DFT results

[DFT-PBE] LiPN2 (I-42d), -1.5% (001) biaxial strain, out-of-plane dimension fixed: effective mass of electrons = 0.44 m_e
[DFT-PBE] CsCl-type AlIr: formation enthalpy = -0.96 eV atom⁻¹ [observed: formation enthalpy = -185.5 kJ/mol (powder, direct synthesis calorimetry)]